Task: estimate the MACE-MPA-0 (machine-learned potential) result for TiTaO4 (P-421m) ((001) biaxial strain, ε = -1.5%).
Answer: energy relative to the unstrained cell 4.659 meV/atom and mean in-plane stress, positive in tension -4.395 GPa

Q: What does PET-OMat-S (machine-learned potential) give for sinoite (disilicon dinitride oxide) (under biaxial strain of -3% in the (001) plane, other dimensions fixed)?
A: The energy relative to the unstrained cell is 20.19 meV/atom and the mean in-plane stress, positive in tension is -8.474 GPa.

Task: estimate the PBE result for Y2BiSbO7 (Imma) ([001]–[010] shear strain: +5.4%) (remark: doubtful).
Answer: hole mass (harmonic mean over directions) 1.718 m_e

Q: What does PBEsol give for InAlSb2 (P3m1)?
A: The lattice constant a is 4.470 Å, the lattice constant c is 7.361 Å, the density is 5.022 g/cm³, the mean distance to the nearest neighbour is 2.710 Å, the shortest distance from Al to its first shell of neighbours is 2.675 Å and the longest distance from Al to its first shell of neighbours is 2.710 Å.

Task: estimate the SevenNet-l3i5 (machine-learned potential) result for YFe3 (R-3m) (under biaxial strain of -2.4% in the (0001) plane, other dimensions fixed).
Answer: energy relative to the unstrained cell 12.90 meV/atom and mean in-plane stress, positive in tension -5.841 GPa

Task: estimate the PBE result for Sc4AlN5 (I4/mmm) (remark: doubtful: the gap is so narrow that the bands may be crossed or inverted).
Answer: computed smallest direct gap 0.123 eV

Task: estimate the PET-OMat-S (machine-learned potential) result for Sn2Si4C3Ge3 (Cm) (remark: without LO-TO splitting).
Answer: highest zone-center phonon 692 cm-1

Task: estimate the PBEsol result for Co4GeSi3 (P21) (+0.5% [001] uniaxial strain).
Answer: longest distance from Ge to its first shell of neighbours 2.806 Å and mean transverse strain -0.139 %

Task: estimate the PBEsol result for Cd3Se2Te (Cmc21) (-1.2% [100] uniaxial strain).
Answer: lattice constant a 13.03 Å, lattice constant b 7.648 Å, lattice constant c 7.203 Å, density 5.764 g/cm³, mean distance to the nearest neighbour 2.660 Å and shortest distance from Te to its first shell of neighbours 2.796 Å

Q: What does PBE give for MnFe7 (P2/m) (+2% biaxial strain in the (001) plane)?
A: The computed band gap is 0.0 eV.

Task: estimate the PBEsol result for Zn2GeSiN4 (P21) ([001]–[010] shear strain: +4.5%).
Answer: hole mass (harmonic mean over directions) 0.714 m_e, energy relative to the unstrained cell 6.728 meV/atom and shear stress 4.434 GPa

Task: estimate the r2SCAN result for Mg2TiGeO6 (R3) (at 5 GPa).
Answer: lattice constant a 4.973 Å, lattice constant c 13.60 Å, density 4.533 g/cm³, mean distance to the nearest neighbour 1.890 Å, shortest distance from Ti to its first shell of neighbours 1.880 Å and longest distance from Ti to its first shell of neighbours 2.056 Å

Q: What does PBEsol give for SnSiO4 (P2) ((100) biaxial strain, ε = -1.2%)?
A: The volume is 14 Å³/atom.

Q: What does SCAN give for SrAg4Sb2 (R-3m) (remark: doubtful: it includes the strain energy of another functional's geometry)?
A: The formation energy is -0.4 eV/atom.

Task: estimate the PET-OMat-S (machine-learned potential) result for ZrSiC2 (R3m).
Answer: volume 14 Å³/atom

Task: estimate the PET-OMAD-S (machine-learned potential) result for NaPt3Al (P6/mmm) (+2% uniaxial strain along [0001], other dimensions held).
Answer: energy relative to the unstrained cell 5.327 meV/atom and uniaxial stress, positive in tension 4.951 GPa

Q: What does LDA give for HfSiC2 (P63mc) ((0001) biaxial strain, ε = +0.5%)?
A: The energy relative to the unstrained cell is 0.684 meV/atom and the mean in-plane stress, positive in tension is 1.747 GPa.

Task: estimate the SevenNet-l3i5 (machine-learned potential) result for Ag (Fm-3m).
Answer: shear modulus (Hill average) 21.60 GPa, Young's modulus (Hill average) 60.15 GPa, Poisson's ratio (Hill average) 0.393, longitudinal speed of sound in a polycrystal 3.508 km/s, transverse speed of sound in a polycrystal 1.476 km/s and elastic Debye temperature 189.4 K
Measurements on Ag (Fm-3m) find a shear modulus of 27 GPa, a Young's modulus of 79 GPa (polycrystal, 291 K, worked, static or longitudinal vibrations), a Poisson's ratio of 0.37 (fcc, annealed), a longitudinal speed of sound of 3.6 km/s (isotropic), a transverse speed of sound of 1590 m/s (from measured elastic properties) and a Debye temperature of 210 K (calorimetric, specific heat).

Q: What does MACE-MPA-0 (machine-learned potential) give for AgNO3 (silver nitrate) (R3m) (remark: doubtful: it relaxed to a cell whose proportions differ from the given one's by over 8%)?
A: The formation energy is -0.4 eV/atom.
Experimentally, AgNO3 (Pbca) has a formation enthalpy of -124.39 kJ/mol (298.15 K).

Q: What does SevenNet-0 (machine-learned potential) give for Fe4SnSi3 (R3) (-0.5% uniaxial strain along [0001])?
A: The volume is 13 Å³/atom.

Q: What does PBE give for Pd3V2Sb4 (P63/mmc)?
A: The lattice constant a is 8.635 Å and the lattice constant c is 5.479 Å.

Q: What does r2SCAN give for a two-dimensional crystal of Ge2PbC3 (+4.8% in-plane biaxial strain) (remark: doubtful)?
A: The work function is 4.3 eV.

Task: estimate the MACE-MPA-0 (machine-learned potential) result for CeOCl (cerium oxychloride) (P4/nmm).
Answer: volume 19 Å³/atom
In the lab, CeOCl (P4/nmm) shows a volume of 19.08 Å³/atom (diffraction).

Task: estimate the PW91 result for TlInAs2 (P4/mmm).
Answer: computed band gap 0.0 eV

Task: estimate the rev-vdW-DF2 result for AgBiNCl (R3m).
Answer: volume 20 Å³/atom

Q: What does PBEsol give for HgMgSeTe (R3m)?
A: The shear modulus (Hill average) is 13.63 GPa, the Young's modulus (Hill average) is 36.91 GPa, the elastic constant C11 is 69.37 GPa, the elastic constant C12 is 35.69 GPa and the elastic constant C13 is 27.45 GPa.

Q: What does PBE+D3(BJ) give for InB3N3As (Pmm2) (at 1 GPa)?
A: The longest distance from In to its first shell of neighbours is 2.213 Å and the change in volume is -5.997 %.

Task: estimate the PBE result for CaSrTa2O6 (P4/mmm).
Answer: density of states within about 0.2 eV of the Fermi level 0.240 states/eV per atom

Q: What does SevenNet-0 (machine-learned potential) give for Y2ScAlO6 (P-6m2)?
A: The shear modulus (Hill average) is 66.00 GPa, the Young's modulus (Hill average) is 174.0 GPa, the elastic constant C11 is 230.8 GPa, the elastic constant C12 is 126.0 GPa, the elastic constant C13 is 121.7 GPa and the elastic constant C33 is 234.7 GPa.

Task: estimate the r2SCAN result for InAlP2 (R3m) (-2.4% [11-20] uniaxial strain).
Answer: lattice constant a 4.022 Å, lattice constant c 39.69 Å, density 3.713 g/cm³, mean distance to the nearest neighbour 2.420 Å, shortest distance from Al to its first shell of neighbours 2.355 Å and longest distance from Al to its first shell of neighbours 2.434 Å

Q: What does MACE-MPA-0+D3(BJ) (machine-learned potential) give for Pb2TiSnO6 (Fm-3m)?
A: The volume is 13 Å³/atom.

Task: estimate the PBEsol result for TiVGa5 (Pmc21) ((010) biaxial strain, ε = +2%).
Answer: density of states within about 0.4 eV of the Fermi level 0.499 states/eV per atom